1. orthorhombic ZrPtSi (Pnma): HSE06 hybrid DFT computed band gap 0.00 eV
2. tetragonal NaZnP (P4/nmm), -3% uniaxial strain along [001]: HSE06@PBE computed band gap 1.56 eV
3. Hf2Zr3Ti3Si8 (Pmm2), at 6 GPa: r2SCAN meta-GGA computed band gap 0.00 eV
4. trigonal SnSi<sub>5</sub>C<sub>6</sub> (P3m1), +0.75% biaxial strain in the (0001) plane: DFT (PBE) computed band gap 0.86 eV
5. trigonal ordered Mg<sub>0.25</sub>Zn<sub>0.75</sub>O (P3m1), -1% biaxial strain in the (0001) plane: HSE06@PBE computed band gap 2.99 eV; vs experimental value: Mg0.25Zn0.75O (alloy, P63mc): band gap 3.83 eV (film, optical absorption)
6. triclinic cesium strontium bromide (CsSrBr<sub>3</sub>) (P1): GW (G0W0 from PBE) computed band gap 6.25 eV
7. wurtzite magnesia, on the lattice of ZnO: DFT (PBE) computed band gap 3.51 eV; vs experimental value: unstrained MgO (magnesia, Fm-3m): band gap 7.8 eV
8. cubic La<sub>4</sub>BiSb<sub>3</sub> (Pm-3m), -2.25% uniaxial strain along [001], other dimensions held: r2SCAN meta-GGA computed band gap 0.00 eV
9. hexagonal CaHgOS (P6<sub>3</sub>mc), +1.6% biaxial strain in the (0001) plane, other dimensions held: HSE06@PBE computed band gap 1.74 eV
10. trigonal NbWSSe<sub>3</sub> (P3m1), -1% biaxial strain in the (0001) plane: GFN1-xTB (tight binding) (remark: doubtful: it relaxed to a cell whose proportions differ from the given one's by over 8%) computed band gap 0.00 eV
11. Sr2ZrSnO6 (C2/m): HSE06@PBE computed band gap 5.68 eV
12. trigonal ordered WS<sub>1.25</sub>Se<sub>0.75</sub> (P3m1): HSE06@PBE computed band gap 1.10 eV
13. layered LiMoO<sub>2</sub> (R-3m): WC computed band gap 0.00 eV
14. Li4OI2, sheet, +1.5% biaxial strain in its plane: MS2 computed band gap 4.91 eV
15. tetragonal Ga<sub>6</sub>P<sub>5</sub>As (P-4m2), +1% uniaxial strain along [100]: HSE06@PBE computed band gap 2.04 eV
16. hexagonal Ni<sub>3</sub>CuIn<sub>2</sub> (P-6m2): AM05 computed band gap 0.00 eV